Computed values

| Crystal | Space group | Case | lab value | Theory | Remark | Result |
|---|---|---|---|---|---|---|
| Nb$_3$AsTe$_3$ | P6$_3$/m | $\mathrm{Se_{Te}}$ center, 1 in 18 | - | PET-OMAD-S (machine-learned potential) | - | energy of substitution -0.75 eV |
| Pd$_6$ZnIn$_5$ | C2/m | (010) surface, 13.7 Å film | - | BEEF-vdW | - | work function 4.63 eV |
| Fe3Al | Immm | - | Fe3Al (Fm-3m): ordered moment 2.2 μB (for Fe, Fe site with eight Fe neighbours) | PBEsol+SOC | - | DOS near E$_F$ (about ±0.4 eV) 1.045 states/eV per atom; max. atomic spin moment m$_s$ 2.305 μ_B; largest magnitude of the atomic orbital moment μ$_L$ 0.059 μ_B |
| ordered Ge$_{0.875}$Si$_{0.125}$ | P$\bar{4}$m2 | $\mathrm{V_{Ge}}^{0}$ center (site 1 of 4), 32-atom cell, Si-rich | - | DFT-r2SCAN | doubtful | formation energy 3.18 eV |
| Zr$_4$PtSi | P4/mcc | - | - | rev-vdW-DF2 | - | DOS near E$_F$ (about ±0.4 eV) 1.033 states/eV per atom |
| wurtzite aluminium arsenide | - | - | - | TASK | - | m$_h$* (harmonic average over directions) 0.396 m₀ |
| Pt$_4$AgCu$_5$ | - | (101) surface slab, about 8 Å thick ({501} on the underlying tetragonal axes), with Co for the outermost Cu | - | DFT-HSE06 | - | DOS near E$_F$ (about ±0.2 eV) 0.350 states/eV per atom; spin polarisation in the vicinity of the Fermi level -3.97 %; max. atomic spin moment m$_s$ 2.346 μ_B |
| ScRh$_2$Pt$_2$In$_3$ | Cm | - | - | DFT-r2SCAN | - | energy of mixing ΔE$_{mix}$ (reference states: ScRh$_4$In$_3$ and ScPt$_4$In$_3$, both in space group R$\bar{3}$m) 2.560 meV/atom |
| orthorhombic Zn3SSeTe | Imm2 | V_Se (q = 0), 30-atom cell, from the pure elements | - | DFT-PBEsol | - | formation energy 3.52 eV |
| α-molybdic anhydride | - | $\mathrm{Ge_{Mo}}$ center, 12.5% Ge | - | DFT-r2SCAN | - | total magnetic moment per cell 2 μ_B; max. atomic spin moment m$_s$ 0.845 μ_B |
| HfTaSb$_2$ | P2$_1$ | - | - | DFT-HSE06 | - | volume 20.7 A^3/atom |
| Np$_2$Ni$_2$In | P4/mbm | (100) surface, 7.0 Å film | - | HSEsol | not the ground state | total magnetic moment per atom 1.64 Bohr magnetons per atom |
| CsGeO6I | P312 | neutral H interstitial, 27-atom cell, from the pure elements | - | DFT (LDA) | doubtful: it includes the strain energy of another functional's geometry | formation energy -0.42 eV |
| In$_2$GaAlTe$_4$ | I$\bar{4}$2m | (100) surface, 16.6 Å film | - | N12 | doubtful: it includes the strain energy of another functional's geometry | surface energy σ 0.11 J m⁻² |
| Sr2AgGa | Amm2 | - | - | DFT-HSE06 | - | DOS near E$_F$ (about ±0.2 eV) 0.666 states/eV per atom; Fermi-surface average of v$_F$ 4.892 10⁵ m/s |
| HfZrMoIr | F$\bar{4}$3m | - | - | PBEsol+DMFT | - | highest long-lived on-site d-electron moment in the paramagnetic (PM) phase 0.203 μ_B; maximum short-time (τ = 0) d-shell moment 1.690 μ_B |
| GeSi$_2$ | P2$_1$/m | (100) surface, 11.0 Å film, hydrogen-capped | - | r²SCAN+rVV10 | - | surface energy referenced to the bulk and molecular H$_2$ 0.752 J m⁻² |
| wolframite-type MgMoO4 | P2/c | Zr substituting for Mo, 12.5% Zr | MgMoO4 (C2/m): optical gap 4.97 eV (the energy at which the edge's Urbach tails converge, from 100 to 500 K, by optical absorption, on a single crystal) | DSH | - | computed largest gap near E$_F$ 1.556 eV; computed occupied-unoccupied gap 1.531 eV; total magnetic moment per cell 2 μ_B; max. atomic spin moment m$_s$ 0.527 μ_B |
| CaInVF6 | P312 | neutral Cu interstitial, 27-atom cell | - | DFT-r2SCAN | - | total magnetic moment per cell 7 μ_B; max. atomic spin moment m$_s$ 2.164 μ_B |
| orthorhombic calcium hafnium oxide | - | - | - | DFT (LDA) | - | computed largest gap near E$_F$ 4.350 eV; computed occupied-unoccupied gap 4.350 eV |
| SrPd$_2$Ga | R$\bar{3}$m | $\mathrm{V_{Ga}}^{0}$ center (site 1 of 2), 48-atom cell | - | DFT-PBEsol | - | DOS near E$_F$ (about ±0.4 eV) 0.399 states/eV per atom |
| Ti$_5$Rh$_4$Pt | P4/mmm | (110) surface, 4.1 Å film | - | DFT-r2SCAN | - | work function 4.19 eV |
| elemental iron | R$\bar{3}$m | (0001) surface, 7.7 Å film | - | DFT-PBEsol | - | DOS near E$_F$ (about ±0.2 eV) 1.477 states/eV per atom; spin polarisation in the vicinity of the Fermi level 6.89 %; max. atomic spin moment m$_s$ 1.286 μ_B |
| LaPdSn | P$\bar{6}$2m | (10$\bar{1}$0) surface, 6.6 Å film | - | DFT-r2SCAN | - | work function 2.68 eV |